Calculated properties

Calculations on monoclinic PtCl3I [No. 12] with r2SCAN+D3(BJ) yield a bulk elastic modulus of 28 GPa. With DFT-LDA, we obtain for rhombohedral MgCdO2 [No. 166] (+1.6% (0001) biaxial strain) a theoretical energy gap of 1.2 eV. With HSE, we obtain for MgZn2O3 [I-4m2] (+2% biaxial strain in the (001) plane) a theoretical E_g (direct) of 3.127 eV. In experiments on MgZn2O3 (alloy, P63mc), the band gap is 3.99 eV (film, optical transmission). Calculations on tetragonal MgFeGa [No. 107] with HSE (remark: not the ground state; doubtful) yield a volume of 17 Å^3/atom. With r²SCAN, we obtain for monoclinic Hf2NbVN2 [No. 6] a bulk resistivity at room temperature of 48 uOhm cm. With GGA-PBEsol, we obtain for EuScZn4 [Pmmm] a net magnetic moment μ of 1.2 Bohr magnetons per atom. Calculations on orthorhombic Ta2TiVSi4 [No. 25] with HISS (remark: doubtful: it relaxed to a cell whose proportions differ from the given one's by over 8%) yield a volume of 15 Å^3/atom. Calculations on orthorhombic RuRh3Al4 [No. 47] with SevenNet-l3i5 (machine-learned potential) yield a volume of 14 Å^3/atom. With DFT-LDA, we obtain for TiPt2In [Fm-3m] an E_f of -0.7 eV per atom. With GGA-PBEsol, we obtain for orthorhombic TiAu5 [No. 65] (remark: without LO-TO splitting) a maximum zone-center phonon frequency (no LO-TO splitting) of 205 1/cm. Calculations on NaLiGeF6 [P312] with DFT-LDA yield a conduction-band effective mass of 0.68 mₑ. Calculations on WCdInF6 [P312] with r²SCAN (remark: doubtful: the cells may be in different spin or electronic states, so their differences needn't come from the stated change) yield an E_f of -2.1 eV per atom.